Calculated properties

We ran AM05 on monoclinic Cs2SnSe3 (C2/m) and found that its theoretical E_g (direct) is 1.827 eV.
When Ba3HfTi2O9 (Amm2) (+2.4% uniaxial strain along [001]) is calculated with DFT (r2SCAN), the theoretical E_g (direct) is 3.441 eV.
We ran PBE0@PBE on paraelectric LN and found that its theoretical E_g (direct) is 5.268 eV. In experiments on LiNbO3 (R3c), the smallest direct gap is 4.12 eV (optical absorption).
We ran GLLB-SC on orthorhombic Sb2SSeI2 (Pmn2_1) and found that its theoretical E_g (direct) is 2.574 eV.
We ran revTPSS on trigonal lithium calcium silicate (P3_121) (in the Li2SrSiO4 lattice) and found that its theoretical E_g (direct) is 5.034 eV.
When tetragonal CaZnO2 (P-4m2) is calculated with HSE03, the theoretical E_g (direct) is 3.296 eV.
When tetragonal BST50 (P4mm) ((001) biaxial strain, ε = +1.5%) is calculated with PBE0, the theoretical E_g (direct) is 4.225 eV. As measured, BaSrTi2O6 (alloy, Pm-3m) has a smallest direct gap of 3.96 eV (film, optical transmittance).
We ran B3PW91 on hexagonal AlBN2 (P-6m2) and found that its theoretical E_g (direct) is 3.913 eV.
We ran DFT-PBE on orthorhombic ordered Ge0.5Si0.5O2 (C222_1) and found that its theoretical E_g (direct) is 4.273 eV.
When K2Te (Fm-3m) (at 2 GPa) is calculated with hybrid DFT (HSE06), the theoretical E_g (direct) is 3.205 eV.
We ran GW (G0W0 from PBE) on tetragonal yttrium oxychloride and found that its theoretical E_g (direct) is 6.881 eV.
We ran PBEsol0 on trigonal titania (P3_221) ((0001) biaxial strain, ε = -0.75%) and found that its theoretical E_g (direct) is 5.884 eV. In experiments on unstrained TiO2 (anatase, I41/amd), the smallest direct gap is 3.5 eV.